First-principles data

| Compound | Space group | System | Theory | Remark | Result | experiment |
|---|---|---|---|---|---|---|
| Li2AuGa | F-43m | substitutional Mn on the Li site (MnLi) (next to 4 Ga and 4 Li), 1 in every 16 substituted | GGA-PBEsol | - | lattice parameter a 6.162 Å; ⟨d⟩ from the doped site to its 8 NNs 2.681 Å; per-atom volume change ΔV/V0 -0.489 % | - |
| ordered Sn0.5Si0.5 | Pmma | substitutional Ga on the Si site (GaSi), 6.25% Ga-doped | GGA-PBE | - | b-axis lattice constant 4.313 Å; ⟨d⟩ from the doped site to its 4 NNs 2.566 Å; per-atom volume change ΔV/V0 0.189 % | - |
| NaAgO(110) surface | F-43m | 4.0 Å thin film | HSEsol | - | calculated minimum vertical band gap 2.639 eV | - |
| rock-salt RbH | Fm-3m | (110) surface, 16.8 Å film | optB86b-vdW | - | ionization potential (IP) 3.32 eV | - |
| W3MoO12 | P4 | V substituting for W (site 1 of 3), 1 in 6 | DFT-LDA | doubtful: it includes the strain energy of another functional's geometry | ΔE_sub 2.12 eV | - |
| FeSi-type PtAl | - | neutral Pt-site vacancy (VPt), Al-rich limit, 32-atom supercell | optB88-vdW | doubtful: it includes the strain energy of another functional's geometry | ΔEf -0.27 eV | - |
| 1T-titanium(IV) telluride | - | 2D sheet, thickness of 5 layers | rev-vdW-DF2 | - | cleavage energy Ecl 0.45 J/m^2 | - |
| LiIO3 | P63 | (10-10) surface, 14.0 Å film | GGA-PBEsol | - | CBM depth below vacuum 3.13 eV | - |
| K3Au3Sb2 | R-3m | - | PET-MAD-S 1.6 (machine-learned potential) | - | mean atomic volume 30.6 Å^3/atom | volume 29.83 Å³/atom (diffraction) |
| ordered Mg0.5Zn0.5O | Cmmm | - | GGA-PBE | doubtful: it includes the strain energy of another functional's geometry | formation energy -2.05 eV per atom | - |
| FeCoMnNi | P4mm | - | CHGNet 0.3.0 (machine-learned potential) | - | mean atomic volume 11.8 Å^3/atom | - |
| half-Heusler lanthanum platinum bismuthide | F-43m | - | DFT-LDA | - | mean atomic volume 26.5 Å^3/atom | - |
| HfSSe | P6_3mc | 2D sheet, 1-layer | vdW-DF-cx | doubtful | ionization potential (IP) 6.57 eV | - |
| Heusler ZrCu2Al | - | - | GGA-PBE | - | average DOS within approximately ±0.2 eV of the Fermi level 0.310 states/eV per atom; mean carrier speed at the Fermi energy 7.190 10⁵ m/s | - |
| Ti2ZrCN2(110) surface | I4mm | 4.4 Å thin film | r2SCAN meta-GGA | - | E_vac − EF 2.61 eV | - |
| TiTaC2 | Pmmn | - | r²SCAN+SOC | - | average DOS within approximately ±0.4 eV of the Fermi level 0.285 states/eV per atom | - |
| NiFe(100) surface | C2/m | 16.2 Å thin film | GGA-PBE | - | average DOS within approximately ±0.2 eV of the Fermi level 0.952 states/eV per atom; spin polarisation in the vicinity of the Fermi level -64.31 %; largest atomic spin magnetic moment 2.766 Bohr magnetons | - |
| Ga3P3H2 | R3m | - | PET-OMat-S+D3(BJ) (machine-learned potential) | - | mean atomic volume 17.3 Å^3/atom | - |
| NaGdSSe(11-20) surface | R3m | 8.1 Å thin film | SevenNet-0 (machine-learned potential) | - | surface formation energy 0.70 J/m^2 | - |
| lithium caesium sulphate | P6_3 | neutral O interstitial (O_i), 28-atom supercell, elemental reference states | SevenNet-0 (machine-learned potential) | - | ΔEf 1.96 eV | - |
| Hf2S3Se | P3m1 | As substituting for S (site 3 of 3), 1 in 12 | vdW-DF-cx | doubtful | cell spin magnetic moment 0.202 Bohr magnetons; largest atomic spin magnetic moment 0.056 Bohr magnetons | - |
| chromium(III) tantalate | Cmmm | - | GGA-PBEsol | - | mean atomic volume 10.7 Å^3/atom | - |
| ordered Ge0.5SiSn0.5C | P3m1 | - | r2SCAN meta-GGA | - | average DOS within approximately ±0.4 eV of the Fermi level 0.094 states/eV per atom | - |
| BiSbS3 | Cm | - | HSE06@PBE | - | calculated Eg 0.82 eV | - |
| ordered In0.8Al0.2P0.6As0.4 | R3m | - | PET-OMat-S (machine-learned potential) | - | shear modulus (VRH average) 29.83 GPa; Hill-averaged Young's modulus 76.17 GPa; second-order elastic constant C11 101.7 GPa; second-order elastic constant C12 36.66 GPa; second-order elastic constant C13 30.80 GPa; second-order elastic constant C33 112.4 GPa | - |
| face-centered cubic elemental ruthenium(001) surface | - | 16.9 Å thin film | DFT-LDA | - | E_vac − EF 4.97 eV | Ru (P63/mmc): work function 5.52 eV ((001) face, macroscopic work function) |
| CdMg3O4 | Cm | (010) surface, 6.7 Å film | GGA-PBE | - | CBM depth below vacuum 3.59 eV | - |
| ordered Al0.25In0.75As0.25Sb0.75 | Amm2 | - | GGA-PBEsol | - | highest phonon frequency at q = 0 for the cell used in the calculation 289.7 1/cm; mixing energy relative to Al4AsSb3 and In4AsSb3 in the Amm2 structure 21.43 meV atom⁻¹ | - |
| NbSnS4 | P2/m | 2D sheet, 1-layer | PBE+D3(BJ) | - | cleavage energy Ecl 0.42 J/m^2 | - |
| ScInGa2O6 | P-3m1 | neutral antisite Sc on the Ga sublattice (ScGa), 30-atom supercell, elemental reference states | GGA-PBEsol | - | ΔEf -3.80 eV | - |
| ordered Cd0.5Zn0.5Se(010) surface | Cm | 4.1 Å thin film | GGA-PBE | doubtful: it includes the strain energy of another functional's geometry | surface formation energy 0.18 J/m^2 | - |
| FeCoB2(010) surface | Pmc2_1 | 3.9 Å thin film | SevenNet-l3i5 (machine-learned potential) | - | surface formation energy 2.73 J/m^2 | - |